Computed values

We ran BEEF-vdW on V₃Mo₈(100) surface (C2/m) (t_film = 9.4 Å) and found that its vacuum work function is 4.5 eV.

When MgAgZn₂ (I4̄m2) is calculated with r²SCAN+D3(BJ), the V/N is 16 Å³/atom.

When the (100) surface of LaCu3P2 (C2/m) (19.8 Å film) is calculated with HISS, the calculated E_gap is 0.0 eV.

We ran vdW-DF3-opt2 on La₄Ag₃Sn (I4/mmm) (remark: doubtful: it includes the strain energy of another functional's geometry) and found that its heat of formation is -0.4 eV per atom.

When Ti₄Ta₄W₃(110) surface (C2/m) (t_film = 4.5 Å) is calculated with GAM, the near-Fermi-level density of states (DOS, window half-width ≈ 0.2 eV) is 1.462 states/eV per atom.

We ran HSEsol on Ca₄Sn₂N(001) surface (I4₁/amd) (t_film = 7.2 Å) (remark: doubtful: it includes the strain energy of another functional's geometry) and found that its surface energy γ is 0.7 J m⁻².

We ran vdW-DF3-opt1 on a neutral Pt vacancy (next to 7 Cu, 2 Ge and 3 Pt) in Pt4Cu5Ge (P-1) (30-atom cell, from the pure elements) (remark: doubtful: it includes the strain energy of another functional's geometry) and found that its E_form is 1.4 eV.

When AgNi5Te8 (I-4m2) is calculated with DFT (r2SCAN), the unit-cell parameter a is 7.689 angstrom and the lattice parameter c is 10.87 angstrom.

When RuRh₂Pd(112̄0) surface (R3̄m) (t_film = 5.4 Å) is calculated with DFT (r2SCAN), the near-Fermi-level density of states (DOS, window half-width ≈ 0.2 eV) is 1.448 states/eV per atom.

When KMgSbCl₆ (P312) is calculated with PET-OMat-S (machine-learned potential), the heat of formation is -1.7 eV per atom.

We ran DFT (r2SCAN) on a neutral Sc-on-Y antisite (site 2 of 4) in Y5Sc3 (P4mm) (32-atom cell, Y-rich) and found that its E_form is -0.1 eV.

We ran MS0 on Be substituting for Si (Be_Si) (site 1 of 2) in SiO₂ (P1̄) (sublattice concentration 1/12) and found that its calculated largest energy gap near the Fermi level is 4.759 eV and its calculated energy separation between the highest filled and lowest empty states is 1.539 eV. Experimentally, undoped SiO2 (phase not stated) has a band gap of 9.0 eV (300 K).

We ran DFT-LDA on Lu substituting for Sr (Lu_Sr) in SrZnF₄ (C2/c) (sublattice concentration 1/4) (remark: doubtful: it includes the strain energy of another functional's geometry) and found that its substitution energy E_sub is 0.9 eV.

When ThZrTiO₆ (Cm) is calculated with DFT-LDA (remark: doubtful: it includes the strain energy of another functional's geometry), the ΔH_mix relative to ThTi₂O₆ (C2/m) and ThZr₂O₆ (C2/m) is 12.69 meV atom⁻¹.

We ran DFT (PBEsol) on TaNbC2 (R3m) and found that its near-Fermi-level density of states (DOS, window half-width ≈ 0.2 eV) is 0.104 states/eV per atom, its polycrystalline shear modulus in the Voigt-Reuss-Hill approximation is 215.8 GPa, its Young's modulus (Voigt–Reuss–Hill average) is 529.0 GPa, its elastic tensor component C11 is 583.6 GPa, its elastic tensor component C12 is 162.4 GPa and its elastic tensor component C13 is 183.2 GPa.

We ran HSE12s on TaPd₅Al₄ (P4/mmm) and found that its near-Fermi-level density of states (DOS, window half-width ≈ 0.2 eV) is 0.351 states/eV per atom.

We ran DFT (PBEsol) on La₂ReO₅(101) surface (I4/m) (t_film = 9.9 Å) and found that its surface energy γ is 1.1 J m⁻².

When Sr₂PdO₄(010) surface (Pbam) (t_film = 14.6 Å) is calculated with DFT (PBEsol), the calculated smallest direct gap is 0.722 eV.

We ran OFR2 on YTa₂N₄ (Cmcm) and found that its near-Fermi-level density of states (DOS, window half-width ≈ 0.4 eV) is 0.164 states/eV per atom.

When the (010) surface of SrMn2F6 (C2/m) (8.1 Å film) is calculated with r²SCAN+rVV10 (remark: not the ground state), the electron affinity is 2.1 eV.

When HfFeIrGa(110) surface (F4̄3m) (t_film = 6.5 Å) is calculated with hybrid DFT (HSE06), the largest atomic spin magnetic moment is 2.771 Bohr magnetons.

When BaZrO₃(112̄0) surface (R3̄c) (t_film = 11.8 Å) is calculated with hybrid DFT (HSE06), the mean NN distance is 2.153 angstrom, the geometric slab thickness excluding atomic radii is 10.97 angstrom and the separation of the closest pair of atoms is 1.912 angstrom.

We ran hybrid DFT (HSE06) on Pt₂Ni₃Al₅(110) surface (P2/m) (t_film = 10.9 Å) and found that its near-Fermi-level density of states (DOS, window half-width ≈ 0.2 eV) is 0.322 states/eV per atom.

When scheelite ScVO₄ is calculated with MACE-MPA-0 (machine-learned potential), the V/N is 11 Å³/atom. Measurements on ScVO4 (I41/amd) find a volume of 11.72 Å³/atom (diffraction).

When As substituting for Si (As_Si) in BaAu₃Si (P2₁/m) (sublattice concentration 1/6) is calculated with DFT (PBEsol), the substitution energy E_sub is 0.3 eV.

When kagome-staircase Ni₃V₂O₈ is calculated with HISS, the calculated largest energy gap near the Fermi level is 4.518 eV, the calculated energy separation between the highest filled and lowest empty states is 4.518 eV and the largest atomic spin magnetic moment is 1.763 Bohr magnetons. Experimentally, it has a band gap of 2.29 eV (Kagome staircase, single crystal, 300 K, optical absorption) and an ordered moment of 2.4 μB (single crystal, for Ni, 0.1 K, single-crystal neutron diffraction).

We ran MACE-MPA-0 (machine-learned potential) on SrMg₆In₂ (P4/mmm) and found that its polycrystalline shear modulus in the Voigt-Reuss-Hill approximation is 14.61 GPa, its Young's modulus (Voigt–Reuss–Hill average) is 38.34 GPa, its elastic tensor component C11 is 47.23 GPa, its elastic tensor component C12 is 24.28 GPa, its elastic tensor component C13 is 30.04 GPa and its elastic tensor component C33 is 42.88 GPa.

We ran DFT (r2SCAN) on AuBi₂Sb (R3̄m) and found that its unit-cell parameter a is 4.335 angstrom, its lattice parameter c is 21.01 angstrom, its crystal density is 10.73 g/cm3, its mean NN distance is 3.003 angstrom and its separation of the closest pair of atoms is 2.948 angstrom.

We ran GAM on Y₄AsP₂Se (P2/m) and found that its near-Fermi-level density of states (DOS, window half-width ≈ 0.4 eV) is 0.233 states/eV per atom.

We ran DFT (r2SCAN) on the (010) surface of SrMgAu (Pnma) (6.7 Å film) and found that its mean NN distance is 2.924 angstrom, its geometric slab thickness excluding atomic radii is 4.558 angstrom and its separation of the closest pair of atoms is 2.783 angstrom.

When LuScO₃ (P6₃/mmc) is calculated with vdW-DF-cx (remark: doubtful), the orientationally averaged effective hole mass (harmonic average) is 0.869 m_0.

We ran hybrid DFT (HSE06) on CdBiSb(112̄0) surface (P3m1) (t_film = 12.8 Å) and found that its vacuum work function is 4.3 eV.